According to DFT (PBEsol), ScLaB2O6 (space group R-3, no. 148) has a calculated band gap of 4.74 eV.

According to PBE+D3(BJ), SnZnMgO4 (space group Imma, no. 74) ((001) biaxial strain, ε = +2%) has a calculated band gap of 1.45 eV.

According to HSE06@PBE, magnesia (space group Fm-3m, no. 225) ((111) biaxial strain, ε = +3%) has a calculated band gap of 5.82 eV. In experiments on unstrained MgO (magnesia, Fm-3m), the band gap is 7.8 eV.

At the GLLB-SC level, ordered Mg0.5Zn0.5O (space group P-4m2, no. 115) shows a calculated band gap of 4.19 eV. Experimentally, Mg0.5Zn0.5O (alloy) has a band gap of 4.5 eV (film, metastable solid solution).

At the DFT (LDA) level, ordered Ge0.75Si0.25O2 (space group C2/m, no. 12) ([100] axis strained uniaxially by +2.25%) shows a calculated band gap of 2.24 eV.

According to hybrid DFT (HSE06), SnGeSi2O8 (space group Immm) has a calculated band gap of 4.42 eV.

At the DFT (PBEsol) level, RuAl2 (space group Fddd) (+1% uniaxial strain along [100]) (remark: doubtful: the gap is so narrow that the bands may be crossed or inverted) shows a calculated band gap of 0.11 eV. Experimentally, unstrained RuAl2 (Fddd) has a band gap of 0.3 eV (polycrystal, 95% dense, Arrhenius fit of resistivity above 500 K).

According to DFT (r2SCAN), Au3In3N2Bi2 (space group P4mm, no. 99) has a calculated band gap of 0.00 eV.

At the DFT (r2SCAN) level, Al2CuAgS4 (space group I-4, no. 82) shows a calculated band gap of 2.04 eV.

According to DFT (PBEsol), Ti3NbC4 (space group Pmmm, no. 47) ((001) biaxial strain, ε = +2.4%) has a calculated band gap of 0.00 eV.

At the DFT (PBE) level, CsPbFBr2 (space group P4/mmm) (-2.25% uniaxial strain along [110]) shows a calculated band gap of 1.89 eV.

At the r2SCAN+rVV10 level, InTl4AlSb6 (space group Cm) shows a calculated band gap of 0.00 eV.

According to DFT (LDA), Al4N3P (space group Pm, no. 6) ((001) in-plane biaxial strain of +1.5%, no out-of-plane cell relaxation) has a calculated band gap of 0.45 eV.

At the DFT (PBEsol) level, potassium sulphide (space group P63/mmc, no. 194) shows a calculated band gap of 2.22 eV.

At the HSE06@PBE level, ordered ZnSe0.5Te0.5 (space group R3m, no. 160) ((0001) in-plane biaxial strain of -3%, no out-of-plane cell relaxation) shows a calculated band gap of 1.35 eV. When unstrained ZnSe0.5Te0.5 (alloy, F-43m) is measured, the band gap is 2.12 eV.

According to DFT (PBEsol), ordered ZnS0.5Se0.5 (space group P3m1, no. 156) ((0001) biaxial strain, ε = -1%) has a calculated band gap of 1.38 eV.